| formula | space group | system | functional | remark | calculated electronic band gap [eV] | experiment |
|---|---|---|---|---|---|---|
| Ag2GeSiTe4 | C2, #5 | - | HSEsol | doubtful: a label or description may not fit the structure that was computed | 0.68 | - |
| neon (Ne) | Im-3m, #229 | (001)-plane biaxial strain: +1% | HSE06+D3 | - | 14.69 | unstrained Ne (solid): band gap = 21.58 eV (from exciton series limit, J=3/2) |
| NaGeBiTe3 | P3m1, #156 | uniaxially strained by +2% along [0001] | GGA-PBEsol | - | 0.88 | - |
| Ba2ZnTeO6 | R-3m | - | mBJ | - | 3.93 | band gap = 3.52 eV (12-layer polytype, powder, UV-visible absorption) |
| SnHgZn2S4 | I-42m | -1% biaxial strain in the (001) plane | HSE06 | - | 1.89 | - |
| ScNaAs2O7 | C2, #5 | (001)-plane biaxial strain: -1% | HSE06 | - | 5.86 | - |
| Mg3Y2Co2 | Cmmm | +1.2% shear strain between [100] and [010] | HSE06 | - | 0.00 | - |
| In2GaPBi2 | I-4m2, #119 | +1.2% shear, axes [001] and [110] | LDA | - | 0.00 | - |
| SnGeIn2O5 | P3m1 | - | rMGGAC | - | 0.29 | - |
| CuSc3SiS7 | P63, #173 | +1.12% shear, axes [1-100] and [11-20] | r²SCAN | - | 1.88 | - |
| Li2Ca2STeF2 | P4mm, #99 | - | HSE06 | - | 2.70 | - |
| ZrTi3O8 | P-42m, #111 | - | GW (G0W0 from HSE06) | - | 4.27 | - |
| tetragonal calcium titanium trioxide | I4/mcm, #140 | +2.25% shear, axes [100] and [001] | mBJ | - | 3.31 | CaTiO3 (Pnma): band gap = 3.4 eV (n-type) |
| scheelite-type barium tungsten oxide | I41/a, #88 | initial space group C2/c | r²SCAN | doubtful: a label or description may not fit the structure that was computed | 5.14 | - |
| C24H16 | P21, #4 | at p = 2 GPa | HSE06+D3(BJ) | - | 1.30 | C24H16 (P21): optical gap = 2.21 eV (film, UV-vis absorption onset) |
| Zr3IrCoNiAl3 | P-62c | - | vdW-DF-C09 | - | 0.00 | - |
| NaCs2SbO4 | I-4, #82 | at p = 1 GPa | r²SCAN | - | 3.50 | - |
| TaRb3SeTe3 | R3m, #160 | constrained to the K3TaSeTe3 lattice | HSE06 | - | 2.04 | - |
| NbBiCa2O6 | C2/m, #12 | - | DD-r2SCANH | - | 3.32 | - |
| CdBaAsF | P4/nmm, #129 | uniaxially strained by +0.75% along [001] | evGW0@PBEsol | - | 1.67 | - |
| Nb9Ta | P4/mmm, #123 | - | TPSS | - | 0.00 | - |
| In8O8Te3S | P4/mmm, #123 | - | SG4 | - | 0.00 | - |
| C10H6O6 | C2/c, #15 | at p = 6 GPa | DD-PBE0 | - | 3.99 | - |
| Cu2InGaSe2Te2 | C2 | - | B3LYP | - | 1.19 | - |